Calculated properties

1. CuZn₄AlS₆ (copper zinc aluminum sulfide) (C2, #5): hybrid DFT (HSE06) volume 20 Å³ per atom
2. HfNiB₂ (hafnium nickel boride) (Cmcm, #63): DFT (r2SCAN) shear modulus 192 GPa, Young's modulus 460 GPa
3. Co₂SbTe₂Se (P2₁/c, #14): DFT (r2SCAN) formation energy -0.2 eV per atom
4. Ni₈Zn₃Ga₃Sn₁₀ intermetallic (R3m, #160): DFT (r2SCAN) formation energy -0.2 eV per atom
5. La2Rh (R-3m): DFT (r2SCAN) (remark: the magnetic order is undecided) magnetic moment 0.1 μB per atom
6. Ta₃Pt₂ intermetallic (I4/mmm, #139), (001) surface plane: DFT (r2SCAN) work function 4.8 eV
7. YHf₂ intermetallic (P6/mmm, #191), (101̄1) surface plane: DFT (r2SCAN) (remark: on (10−11), next to Hf) barrier to splitting gaseous CH4 in r2SCAN 0.28 eV, barrier to splitting adsorbed CH4 in r2SCAN 0.46 eV, transition-state energy for splitting CH4 in r2SCAN 0.28 eV
8. Sc3AsSe2 (Immm): DFT (r2SCAN) magnetic moment 0.0 μB per atom
9. Zr3Ta2Ga3C (Cmcm), (111) surface: DFT (r2SCAN) surface energy 1.9 J/m²
10. germanium(II) selenide (Cc, #9): optB86b-vdW volume 24 Å³ per atom; vs experimental value: GeSe (Pnma): volume = 22.91 Å³/atom (diffraction)
11. Al₆Ga₄Mg₃Sr₄Li₃N₁₅ (P1, #1): DFT (r2SCAN) volume 12 Å³ per atom
12. IrGe₂ (iridium germanide) (P2/m, #10), (101) surface plane: DFT (r2SCAN) surface energy 1.1 J/m²
13. Sc₄In₂N₃ (scandium indium nitride) (P3̄m1, #164): DFT (r2SCAN) formation energy -1.5 eV per atom
14. AlNbO₃ (aluminum niobium oxide) (P6̄2m, #189): DFT (r2SCAN) density 5.31 g/cm³, energy above competing phases 25 meV/atom, cohesive energy 6.63 eV/atom
15. Ge₃Ru₂O₁₀ (Cmmm, #65): DFT (r2SCAN) density 6.51 g/cm³, energy above competing phases 37 meV/atom, cohesive energy 5.04 eV/atom, states at Fermi level 0.18 per eV per atom
16. NbHfO₃N (P2₁, #4): DFT (r2SCAN) density 8.23 g/cm³, energy above competing phases 54 meV/atom, cohesive energy 7.19 eV/atom
17. SrO (Pm-3m): an estimate of Ce³⁺'s light (r²SCAN+U ΔSCF and a learned potential's force constants, scaled to measurement) estimated energy of Ce³⁺'s 5d-4f emission 2.60 eV
18. B₂AsP (R3m, #160): hybrid DFT (HSE06) calculated band gap 1.5 eV
19. baryte (barium sulphate): DFT-PBEsol bulk modulus 58 GPa; vs experimental value: bulk modulus = 54.5 GPa (barite, isotropic polycrystal average)
20. rutile germanium(IV) oxide: an optimally tuned hybrid with spin-orbit coupling calculated band gap 4.7 eV; vs experimental value: optical gap = 5.35 eV (rutile, direct-allowed transition)
21. SrSn (Cmcm): DFT (r2SCAN) shear modulus 24 GPa, Young's modulus 58 GPa
22. silicon dicarbide (P4₁2₁2, #92): a calculation of effective masses (r²SCAN on HSE06's structure, without spin-orbit coupling) distance from the electrons' edge to the other spin's 0.00 eV, electrons' distance to the next band at their edge 0.56 eV, holes' least distance to the next band, among the states near their edge 0.98 eV, hole mass in the lightest direction 0.41 mₑ, hole mass in the heaviest direction 0.71 mₑ, distance from the holes' edge to the other spin's 0.00 eV
23. 1T-titanium disulphide (P3̄m1, #164): r²SCAN+rVV10 volume 19 Å³ per atom; vs experimental value: volume = 18.96 Å³/atom (diffraction)
24. CoCaSi₂O₆ pyroxene: r²SCAN+U bulk modulus 119 GPa
25. Al₃FeMnCrSi₃ (C2/m, #12): hybrid DFT (HSE06) calculated least direct gap 1.54 eV
26. Tl₂Pb₂Te₃ (thallium lead telluride) (R3̄m, #166): r²SCAN+rVV10 formation energy -0.4 eV per atom
27. RuReTiSc₂BaGe (P4/nmm, #129), (001) surface plane: DFT (r2SCAN) surface energy 0.2 J/m²
28. In₂MgLi₄SiTe₄Se₄ (P4̄2m, #111), Vac_Se: the study of a defect in DD-RSH-CAM (with r²SCAN+rVV10's lattice and size correction) defect's donor level by DD-RSH-CAM, below the conduction-band bottom 1.21 eV, distance of the anion vacancy's deepest level from a band edge, by DD-RSH-CAM 0.87 eV
29. Ca₃Pb₄Se₇ (calcium lead selenide) (R3, #146): r²SCAN+rVV10 hole mass in the heaviest direction 0.58 mₑ, holes' distance to the next band at their edge 0.42 eV, holes' least distance to the next band, among the states near their edge 0.20 eV, distance from the holes' edge to the other spin's 0.00 eV
30. CaHf3O7 (R-3m): DFT (r2SCAN) density 8.98 g/cm³, energy above competing phases 135 meV/atom, cohesive energy 7.33 eV/atom
31. InSbO₂F₄ (P2₁/c, #14): r²SCAN+rVV10 bulk modulus 58 GPa
32. elemental rhodium (P3̄1m, #162): DFT (r2SCAN) magnetic moment 0.2 μB per atom